DFT results

antifluorite dipotassium telluride, neutral potassium vacancy (V_K), K-rich environment, 24 atoms per supercell | PET-OMat-S (machine-learned potential) | defect formation enthalpy ΔH_f 2.00 eV
S1 Se1 Sn1 in P1, triclinic, isolated sheet, number of layers: 2 | HSE06@PBE | theoretical lowest direct band-gap energy E_dir 1.787 eV
(010) Al1 As3 Ga2 surface in Cmc2₁, orthorhombic, thickness t = 10.4 Å | HSE06@PBE | ionization energy 5.40 eV
Cl1 O4 P1 Sb4 in C2/m, monoclinic | MACE-MPA-0 (machine-learned potential) | bulk elastic modulus 29 GPa
ordered Hf₀.₅Ti₀.₅C in R3̄m, rhombohedral, phosphorus at the carbon position (P_C), site fraction 1/14 | PET-OMat-S (machine-learned potential) | ΔE_sub 0.31 eV
ordered Sn₀.₃₇₅Si₀.₆₂₅ in Amm2, orthorhombic | DFT (r2SCAN) | Voigt–Reuss–Hill shear modulus 43.15 GPa | Young's modulus E in the Hill approximation 107.2 GPa | Poisson's ratio (Hill) 0.242 | hardness (Vickers, empirical estimate) 6.515 GPa | longitudinal wave speed c_L in a polycrystal 5.559 km s⁻¹ | polycrystalline shear wave velocity 3.243 km s⁻¹
S1 Sb2 Te2 in R3m, rhombohedral | r²SCAN+rVV10 (remark: doubtful: it includes the strain energy of another functional's geometry) | heat of formation -0.15 eV atom⁻¹
face-centered cubic elemental magnesium, neutral nitrogen interstitial (Nᵢ), periodic cell with 27 atoms | DFT-PBE | density of states within about 0.4 eV of the Fermi energy 0.457 states/eV per atom
1T-nickel ditelluride | PET-OMat-S (machine-learned potential) | V/N 22.8 Å³ per atom; vs measured: volume = 22.94 Å³/atom (diffraction)
aluminum monophosphide, film with its surfaces parallel to the (110) planes, thickness ~8 Å, N replacing the outermost P atoms | r²SCAN+D4 | CBM depth below vacuum 4.12 eV
Cd2 Se3 Te1 Zn2 in R3m, rhombohedral | hybrid DFT (HSE06) (remark: doubtful: it includes the strain energy of another functional's geometry) | energy relative to the composition-weighted average of CdZnTe₂ and CdZnSe₂ in their R3m forms 36.98 meV per atom
W in Pm-3n, (001) surface, 8.2 Å film | DFT-PBEsol | work function Φ 4.41 eV; vs measured: W (Im-3m): work function = 4.5 eV (single crystal, (001) face, photoemission)